* TaPbSe2 (tantalum lead selenide) (P-6m2), P = 3 GPa: revPBE density of states within about 0.2 eV of the Fermi level 0.424 states/eV per atom, mean Fermi velocity 5.009 10⁵ m/s
* MnBi2Te4 (manganese bismuth telluride), isolated sheet, isotropic in-plane strain of +3%: SevenNet-l3i5 (machine-learned potential) energy relative to the unstrained cell 7.759 meV/atom, mean in-plane stress, positive in tension 1.758 N/m
* CdMgW2O8 (cadmium magnesium tungsten oxide) (P2): GGA-PBE theoretical band gap 3.09 eV
* Mg3ZnO4 (Cmmm), -3% biaxial strain in the (001) plane: HSE06@PBE theoretical smallest direct gap 5.689 eV
* NbTiCSi (P4/mmm), P = 1.5 GPa: GGA-PBEsol density of states within about 0.2 eV of the Fermi level 0.445 states/eV per atom, mean Fermi velocity 4.845 10⁵ m/s
* Mn3B (manganese boride) (Cmcm): GGA-PBE (remark: doubtful) energy of formation -0.30 eV per atom
* Li2AgF4 (lithium silver fluoride) (Cmmm): SevenNet-0 (machine-learned potential) (remark: without LO-TO splitting) top optical phonon 399 cm⁻¹
* CaGa2Se4 (I-4): GGA-PBE bulk modulus 22 GPa
* LiNbOH3 (P-1): GGA-PBE volume 10.4 Å³ per atom
* Zn2SSe (Cm), -1% biaxial strain in the (100) plane: GGA-PBEsol lattice constant a 12.96 Å, lattice constant b 3.846 Å, lattice constant c 6.663 Å, density 4.910 g/cm³, mean distance to the nearest neighbour 2.339 Å, shortest distance from Zn to its first shell of neighbours 2.304 Å
* ZnTe (P63mc): GGA-PBEsol theoretical smallest direct gap 1.286 eV [measured: ZnTe (F-43m): band gap = 2.26 eV (bulk)]
* Si4CSn3 (Pm), under uniaxial strain of +1.6% in the [100] direction: r²SCAN volume 22.1 Å³ per atom
* blue gold (AuIn2): CHGNet 0.3.0 (machine-learned potential) longitudinal speed of sound in a polycrystal 2.179 km/s, transverse speed of sound in a polycrystal 0.566 km/s, elastic Debye temperature 65.83 K [measured: Debye temperature = 187 K (CaF2 type, calorimetric, extrapolated to 0 K)]
* Mg2Ge2N3Cl3 (R3), in the Cd2Ge2N3Cl3 lattice: r²SCAN mean distance to the nearest neighbour 2.151 Å, mean distance from the Mg site to its first shell of neighbours 2.419 Å
* ε-TiH2 (I4/mmm), +1.6% biaxial strain in the (001) plane, other dimensions held: r²SCAN lowest optical phonon at the zone centre (negative if imaginary) 1024 cm⁻¹
* Mg4GeSiO8 (P3m1), +0.75% (10-10) biaxial strain: WC theoretical band gap 3.82 eV
* AgCuS (silver copper sulfide) (Cmcm), P = 5 GPa: LDA volume 15.5 Å³ per atom [measured: AgCuS (Cmcm) at ambient pressure: volume = 18.00 Å³/atom (diffraction)]
* GeTiO4 (P-421m): GGA-PBE lattice constant a 4.551 Å, lattice constant c 5.931 Å, density 4.988 g/cm³, mean distance to the nearest neighbour 1.923 Å, shortest distance from O to its first shell of neighbours 1.909 Å, longest distance from O to its first shell of neighbours 1.986 Å
* YPbPS (P4/mmm), (001) in-plane biaxial strain of -4.5%, no out-of-plane cell relaxation: MACE-MPA-0 (machine-learned potential) lowest optical phonon at the zone centre (negative if imaginary) 51.71 cm⁻¹
* GeSnSe4, isolated sheet, isotropic in-plane strain of +2.4%: LDA electron affinity 5.82 eV
* HfSiC2 (P3m1), (11-20) in-plane biaxial strain of -1.5%, no out-of-plane cell relaxation: GGA-PBE mean distance to the nearest neighbour 1.962 Å, shortest distance from C to its first shell of neighbours 1.838 Å, longest distance from C to its first shell of neighbours 2.206 Å
* HgZnSeTe (R3m), -3% biaxial strain in the (10-10) plane, other dimensions held: Stillinger-Weber (force field) lowest optical phonon at the zone centre (negative if imaginary) 57.01 cm⁻¹
* intermetallic AlIn (P4/mmm), under uniaxial strain of +4.5% in the [001] direction: GGA-PBE lattice constant a 3.159 Å, lattice constant c 4.488 Å, density 5.256 g/cm³, mean distance to the nearest neighbour 3.159 Å, shortest distance from Al to its first shell of neighbours 3.159 Å, longest distance from Al to its first shell of neighbours 3.167 Å
* SrCdPCl (Pmm2): GGA-PBE lowest optical phonon at the zone centre (negative if imaginary) 34.00 cm⁻¹